Computed values

Pb4Se3Te in R3m was studied in r2SCAN, where its E_form equals -0.45 eV per atom.

ordered CdS₀.₂Se₀.₆Te₀.₂ in I4mm was studied in SOGGA, where its E_form equals -0.39 eV per atom.

Hf2ZrTiS4Se4 in C2/m was studied in rVV10, where its average volume per atom equals 23.6 Å3/atom.

Within PET-OMat-S (machine-learned potential), PtAuBi₃ in P2₁/m is found to have an average volume per atom of 27.0 Å3/atom.

Within PET-MAD-S 1.6 (machine-learned potential), Cu₂CdGeSSe₃ in Cm is found to have a lowest optical-branch frequency at the BZ center (negative for an imaginary mode) of 48.36 cm⁻¹.

Within r2SCAN, Ga₂AlBSb₄ in P-42m is found to have a bulk modulus B of 63 GPa.

NbIrSi in F-43m was studied in RPA@r2SCAN, where its E_form equals -0.70 eV per atom.

CaMgIn in P4/nmm (pressurized to 4 GPa) was studied in HSE06, where its average volume per atom equals 25.7 Å3/atom.

Within PBEsol, SrPt₃Ga₂ in P6/mmm is found to have an E_form of -0.87 eV per atom.

Within PBEsol, In₃Al₄P₇ in R3m (under uniaxial strain of +3.6% in the [1-100] direction) is found to have a theoretical E_gap of 1.06 eV.

Within r2SCAN+rVV10, CaAuMnSi₂ in I-4m2 is found to have an average volume per atom of 18.1 Å3/atom.

In₂Te in Cmcm (biaxial ε∥ = -1%, (100) plane) was studied in PBEsol, where its lowest optical-branch frequency at the BZ center (negative for an imaginary mode) equals 18.88 cm⁻¹.

Within PBEsol, ordered Na₂AuP₀.₅As₀.₅ in Amm2 is found to have a θD from elastic constants of 205.6 K.

nitratine (NaNO₃) in R-3c was studied in r2SCAN, where its E_form equals -1.00 eV per atom. Measurements on it find a formation enthalpy of -466.7 kJ/mol (soda niter, 298.15 K).

Within r2SCAN, MgSc2Rh in P4mm (at 6 GPa) (remark: without LO-TO splitting) is found to have a top zone-centre optical mode of 322 cm⁻¹.

BaAl₂ZrO₆ in P-3m1 was studied in r2SCAN+rVV10, where its direction-averaged hole mass mh (harmonic mean) equals 1.388 m0.

Rb2PtS2 in Immm was studied in MACE-MPA-0+D3(BJ) (machine-learned potential), where its average volume per atom equals 25.6 Å3/atom. When Rb2PtS2 (Immm) is measured, the volume is 26.33 Å³/atom (diffraction).

Within SCAN, Ga₂AlN₂P in P3m1 is found to have a DOS near EF (about ±0.2 eV) of 0.059 states/eV per atom.

Ca₂MnTeO₆ in Fm-3m was studied in HSE12 (remark: not the ground state), where its largest local spin magnetic moment μ_spin equals 4.353 μ_B.

Within HISS, ordered GaSb₀.₂As₀.₈ in I-4m2 is found to have a CBM effective mass of 0.08 m0.

Within OFR2, Sc₂Te₂Se in Cc is found to have a direction-averaged hole mass mh (harmonic mean) of 0.233 m0 and a Sc₂Se₃–Sc₂Te₃ mixing energy (R-3c endmembers as reference) of 26.07 meV/atom.

HfTiWPd in P4mm was studied in MS2, where its DOS near EF (about ±0.2 eV) equals 0.679 states/eV per atom and its average Fermi velocity equals 4.083 10⁵ m/s.

Within HSE06, HfSn₃O₈ in P2 is found to have a theoretical E_gap of 4.10 eV.

Within MS-PBEl, BaSrMg in Imma (same cell size and shape as BaCaMg) is found to have a theoretical E_gap of 0.00 eV.